Computed values

Ca2TaO3 (calcium tantalum oxide) in C2/m, no. 12 | r2SCAN | volumetric mass density 6.956 g/cm3 | interaxial angle β in the conventional cell 124.0 deg
C10H12N2O8S2 in P-1, no. 2 | vdW-DF3-opt1 | computed Eg 3.28 eV
Cd5HgS5Te in P3m1, no. 156 | HSE06 | computed direct gap Eg,dir 0.403 eV
Mg3Hg2STe4 in R3m | r2SCAN | harmonic average of the effective mass of holes over crystal directions 0.239 m_e | G_VRH 14.12 GPa | isotropic Young's modulus in the Voigt–Reuss–Hill (VRH) scheme 37.96 GPa | C11 64.29 GPa | C12 31.31 GPa
intermetallic NbV4Rh in F-43m, no. 216, +1.5% axial strain in the [001] direction | PET-MAD-S 1.6 (machine-learned potential) | volume per atom 14.1 Å³/atom
LiAlPb2O6 in P-31m | r2SCAN | volumetric mass density 7.971 g/cm3 | mean NN distance 2.012 Å | a 5.325 Å | cell parameter along the c axis 4.618 Å | average nearest-neighbor distance at the 6-coordinate Al site 1.961 Å
BaAu2SiSe4 in I222, no. 23 | PBEsol | enthalpy of formation -0.72 eV per atom
Sc3Pt2Ag in P4/mmm | mBEEF | enthalpy of formation -1.05 eV per atom
intermetallic Mn2SnPb3 in Fmm2, no. 42, +2.4% biaxial strain parallel to (001) | rev-vdW-DF2 | density of states within about 0.2 eV of the Fermi energy 0.828 states/eV per atom | spin polarization ratio near the Fermi energy -23.87 % | maximum site-projected spin moment 3.030 μ_B
ordered Co2FeSi0.75Ge0.25 in Pm-3m, no. 221 | r2SCAN | density of states within about 0.4 eV of the Fermi energy 0.310 states/eV per atom | spin polarization ratio near the Fermi energy -4.63 % | maximum site-projected spin moment 3.103 μ_B
MnRh2In in P4/mmm | HSE06 | total magnetic moment per atom 1.22 Bohr magnetons per atom
UCo5Si3 (uranium cobalt silicide) in P4/mmm, no. 123, +2.25% biaxial strain parallel to (001) | HSE06 | total magnetic moment per atom 0.92 Bohr magnetons per atom
C6H14O5 in C2, no. 5, pressurized to 3 GPa | r2SCAN+D3(BJ) (remark: without LO-TO splitting) | top zone-centre optical mode 3332 1/cm
VPt2S2Se4 in P3m1, no. 156, ferromagnetic (0001) sheets with alternating magnetization | r2SCAN+D3(BJ) | density of states within about 0.4 eV of the Fermi energy 0.325 states/eV per atom | maximum site-projected spin moment 1.549 μ_B | energy relative to the ferromagnetically initialized configuration -0.01 meV per V atom
1T-TiSe2 in P-3m1, no. 164, P = 4 GPa, initial space group P-3c1 | LDA | computed Eg 0.00 eV [experimental value: TiSe2 (1T, normal state (1x1x1), P-3m1) at ambient pressure: band gap = 0.08 eV (300 K, ARPES)]
C3H9ClSi in P21/m, at 4 GPa | HSE06+D3 | a 5.723 Å | lattice parameter b 7.008 Å | cell parameter along the c axis 6.097 Å | volumetric mass density 1.476 g/cm3 | mean NN distance 1.212 Å | minimum distance from H to its nearest neighbors 1.085 Å [experimental value: C3H9ClSi (P21/m): a = 6.292, b = 7.735, c = 6.745 Å (single crystal, 157 K, single-crystal X-ray diffraction, on the paper's own axes)]
V6WPd in I4/mmm | SevenNet-0 (machine-learned potential) | G_VRH 16.92 GPa | isotropic Young's modulus in the Voigt–Reuss–Hill (VRH) scheme 49.37 GPa | C11 220.8 GPa | C12 194.9 GPa | C13 177.8 GPa | C33 252.6 GPa
SeS in P1, no. 1, +1% biaxial strain parallel to (001) | DSH | computed Eg 3.19 eV
PdPt5 in C2/m | PET-OMat-S (machine-learned potential) | volume per atom 15.5 Å³/atom
CaInPb in P63/mmc, at 2 GPa | LDA+SOC | volume per atom 25.3 Å³/atom
ScAgV2O7 (scandium silver vanadium oxide) in C2, no. 5, -1.6% axial strain in the [100] direction | HSE06 | computed direct gap Eg,dir 3.633 eV | strain energy 1.188 meV atom⁻¹ | uniaxial tensile stress (negative in compression) -1.572 GPa
Cd2SeO in P-4m2, no. 115 | r2SCAN+D3(BJ) | volume per atom 21.1 Å³/atom
intermetallic Pu2Fe in P-62m, no. 189 | rVV10 (remark: doubtful: it includes the strain energy of another functional's geometry) | enthalpy of formation 0.04 eV per atom
LaCuSeSO8 in P3m1, no. 156 | TPSSh | computed direct gap Eg,dir 1.631 eV